Calculated properties

crystal  symmetry  theory  result  experimental value
CaRuB2  Pnma  DFT (r2SCAN)  density 5.45 g/cm³; energy above competing phases 93 meV/atom; cohesive energy 5.53 eV/atom; states at Fermi level 0.18 per eV per atom  -
TbTiSi  P4/nmm  DFT (r2SCAN)  formation energy -0.7 eV per atom  -
BaZrF6  P63/m  r2SCAN+rVV10  volume 18 Å³ per atom  BaZrF6 (Cmme): volume 15.02 Å³/atom (293 K, diffraction)
Fr2GeH6  R3m  DFT (r2SCAN)  density 4.34 g/cm³; energy above competing phases 16 meV/atom  -